First-principles data

GeSi11 (Cm) by r2SCAN meta-GGA (remark: doubtful: it includes the strain energy of another functional's geometry) => heat of formation 0.0 eV/atom
AuBr, sheet, strained +1% along both in-plane axes by SevenNet-l3i5 (machine-learned potential) (remark: doubtful: it relaxed to a cell whose proportions differ from the given one's by over 8%) => lowest zone-centre optic mode frequency (negative when imaginary) 29.10 cm-1
SrBaZr2O6 (P4/mmm), +0.75% uniaxial strain along [100] by DFT (PBEsol) => theoretical min. direct gap 3.437 eV
InGaAl2AsSb3 (Pm, #6), +2% [010] uniaxial strain, lateral dimensions fixed by MACE-MPA-0 (machine-learned potential) => ΔE vs. the undeformed cell 2.806 meV/atom, σ (uniaxial, tension positive) 1.500 GPa
RbAu3Se2 (P-3m1, #164), uniaxial [0001] strain of +1.5% by GW (G0W0@PBE) => theoretical band gap 2.3 eV
TaMoSeTe3, sheet, ΔL/L0 = +2% along the in-plane direction orthogonal to a shortest lattice vector, other dimensions clamped by r2SCAN meta-GGA => average distance from each atom to its closest neighbor 2.667 angstrom, thickness between the outermost atoms 3.668 angstrom, minimum distance from Ta to its nearest neighbors 2.549 angstrom, largest Ta–ligand distance in the first coordination shell 2.798 angstrom
AgNO2 (Imm2, #44), uniaxial [100] strain of -1.2% by GW (G0W0@PBE) => theoretical band gap 3.0 eV
ordered InP0.25As0.75 (Cmm2, #35), (100) plane strained biaxially by +3.6% by DFT (PBE) (remark: without LO-TO splitting) => highest Γ-point phonon frequency 272 cm-1
LiMnC2O6 (R32, #155) by PBE+D2 (remark: doubtful: it includes the strain energy of another functional's geometry) => heat of formation -1.6 eV/atom
NiAs-type TiTe (P63/mmc) by DFT (PBE) => heat of formation -0.6 eV/atom
TiTaAl4 (Amm2, #38), -3% [010] uniaxial strain, lateral dimensions fixed by DFT (PBEsol) => average distance from each atom to its closest neighbor 2.680 angstrom, minimum distance from Ta to its nearest neighbors 2.692 angstrom, largest Ta–ligand distance in the first coordination shell 2.963 angstrom
WMoS4 (P-6m2), +3% biaxial strain in the (0001) plane, other dimensions held by GFN1-xTB (tight binding) (remark: doubtful: it relaxed to a cell whose proportions differ from the given one's by over 8%) => CBM effective mass 0.78 m_0
BaPbZr2O6 (Pmm2, #25), +3% [001] uniaxial strain, lateral dimensions fixed by HSE06@PBE => theoretical min. direct gap 5.008 eV
Y2ScInN4 (Cm, #8), -2.25% [100] uniaxial strain, lateral dimensions fixed by DFT (PBE) => CBM effective mass 0.37 m_0
ordered Hf0.25Zr0.75O2 (Pmm2, #25) by WC => theoretical band gap 4.1 eV
Hg2Cd3S4Se (R3m, #160) by Stillinger-Weber (force field) => K0 61 GPa
Fe3CoPtNi (P3m1, #156), ε_biax = -2.25% in the (0001) plane, all other strains zero by DFT (PBEsol) => electronic DOS in a window of about ±0.2 eV centered on the Fermi energy 1.103 states/eV per atom, spin polarisation in the vicinity of the Fermi level 16.16 %, largest local spin magnetic moment μ_spin 2.409 Bohr magnetons
ordered Si0.5Ge0.5 (P3m1, #156), +3.6% [11-20] uniaxial strain, lateral dimensions fixed by DFT (PBEsol) => ΔE vs. the undeformed cell 13.23 meV/atom, σ (uniaxial, tension positive) 5.326 GPa
Pt3Zn3Ge2 (R3m, #160), cell parameters taken from Pt3Zn3Sn2 by DFT (PBEsol) => electronic DOS in a window of about ±0.2 eV centered on the Fermi energy 0.451 states/eV per atom
FeSe, sheet, strained +1% along both in-plane axes by DFT-LDA (remark: doubtful) => E_vac − EF 4.4 eV
GaAl2N3 (C222, #21), pressure: 7.5 GPa by LAK => harmonic average of the effective mass of holes over crystal directions 0.685 m_0
La3AgSiS7 (P6_3, #173) by DFT (PBE) => cell volume per atom 23 Å3/atom; vs experiment: volume 22.67 Å³/atom (293 K, diffraction)
PrSmO3 (P3m1, #156) by r2SCAN meta-GGA => largest local spin magnetic moment μ_spin 5.071 Bohr magnetons
PbNbCSn (P3m1, #156), pressure: 2 GPa by DFT (PBE) => cell parameter a 3.398 angstrom, calculated density 8.487 g/cm3, average distance from each atom to its closest neighbor 2.308 angstrom, (V − V0)/V0 -4.955 %
Ce2SnS5 (Pbam, #55), (100) plane strained biaxially by +1% by CHGNet 0.3.0 (machine-learned potential) (remark: doubtful: it relaxed to a cell whose proportions differ from the given one's by over 8%) => cell volume per atom 23 Å3/atom
ScBN2 (Pmma) by rev-vdW-DF2 => theoretical min. direct gap 1.380 eV
ScAlO3 (C2/m, #12), (001) plane strained biaxially by -0.75% by DFT (PBE) => ΔE vs. the undeformed cell 1.250 meV/atom, mean in-plane stress σ∥ (positive = tensile) -2.451 GPa
In2AlN3 (Cmc21) by DFT (PBEsol) => largest In–ligand distance in the first coordination shell 2.182 angstrom
ordered Ge0.625Si0.375 (P3m1, #156) by GFN1-xTB (tight binding) => theoretical band gap 0.2 eV
MgSc2O4 (I4/mmm, #139) by r2SCAN meta-GGA => harmonic average of the effective mass of holes over crystal directions 1.080 m_0
ordered Hg0.5Zn0.5Te (P3m1, #156), uniaxial [0001] strain of +1.5% by DFT (PBEsol) => average lateral strain -0.407 %
SnSiO4 (Cmmm) by GW (G0W0@PBE) => theoretical band gap 3.7 eV